{"compound": "hexagonal TaC (tantalum carbide)", "space_group": "P63/mmc", "system": "wurtzite input cell", "lab value": "TaC (Fm-3m): volume = 11.04 Å³/atom (diffraction)", "method": "revPBE", "cell volume per atom [A^3/atom]": 13.3}
{"compound": "WNb6", "space_group": "Fmmm", "system": "-2.4% uniaxial strain along [100]", "method": "PBEsol", "cell volume per atom [A^3/atom]": 17.0}
{"compound": "orthorhombic In2Ga2N3As", "space_group": "Pmm2", "system": "biaxially strained by +0.5% in the (100) plane", "method": "PBEsol", "cell volume per atom [A^3/atom]": 15.9}
{"compound": "monoclinic cobalt diantimonide", "space_group": "P21/c", "system": "biaxially strained by +3% in the (001) plane", "method": "PET-OMat-S (machine-learned potential)", "cell volume per atom [A^3/atom]": 21.2}
{"compound": "monoclinic Al13Os4", "space_group": "C2/m", "method": "SCAN", "cell volume per atom [A^3/atom]": 15.1}
{"compound": "trigonal In3GaAl2N6", "space_group": "P3m1", "method": "PET-OMat-S (machine-learned potential)", "cell volume per atom [A^3/atom]": 13.5}
{"compound": "BaPbF4", "space_group": "R-3m", "method": "SevenNet-l3i5 (machine-learned potential)", "cell volume per atom [A^3/atom]": 19.3}
{"compound": "K2PbBr6", "space_group": "P4/mnc", "method": "LAK", "cell volume per atom [A^3/atom]": 33.8}
{"compound": "hexagonal pentatantalum trisilicide", "lab value": "Ta5Si3 (I4/mcm): volume = 15.44 Å³/atom (diffraction)", "method": "PET-OMat-S (machine-learned potential)", "cell volume per atom [A^3/atom]": 16.1}
{"compound": "rhombohedral Li2CoMn3O8", "space_group": "R3m", "method": "SevenNet-0 (machine-learned potential)", "cell volume per atom [A^3/atom]": 10.2}
{"compound": "monoclinic ordered Ta0.5Nb0.5Al3", "space_group": "C2/m", "system": "at 8 GPa", "method": "CHGNet 0.3.0 (machine-learned potential)", "cell volume per atom [A^3/atom]": 15.0}
{"compound": "hexagonal Nb3Al3C5", "space_group": "P63/mmc", "system": "at 5 GPa", "method": "PET-OMAD-S (machine-learned potential)", "cell volume per atom [A^3/atom]": 10.9}